Calculated properties

ordered MgHf₀.₅Ti₀.₅Rh₂ (P4/mmm, no. 123); DFT-r2SCAN; C11 284 GPa; C12 121 GPa; C13 118 GPa; C33 291 GPa; C44 81.4 GPa; C66 89.1 GPa
AgCd2TeO6 (P1); DFT-r2SCAN; formation energy per atom -1.00 eV per atom
ordered CaGa₁.₅Al₂.₅ (P4̄m2, no. 115); DFT-r2SCAN; lightness (L*) 82; a* (CIELAB colour) 0.00; b* value -3; colour coordinate C* (CIELAB) 3
C₄H₁₆Ga₂MnN₄S₄ (C2/c, no. 15); r²SCAN+rVV10; atomic volume 10.5 Å³/atom [experimental value: volume 10.94 Å³/atom (293 K, diffraction)]
C₁₄H₉Cl₃N₂ (P1̄, no. 2); r²SCAN+rVV10; formation energy per atom -0.04 eV per atom
AgBa₆Te₂I₃ (C2/m, no. 12); r²SCAN+rVV10; atomic volume 42.9 Å³/atom
Ta4PtC2 (Cmcm); DFT-r2SCAN; DOS at EF 0.36 per eV per atom
Al₂Ru₃Mo (P4/mmm, no. 123); DFT-r2SCAN; Ru–Al nearest-neighbor distance 2.56 Å; Mo–Ru nearest-neighbor distance 2.64 Å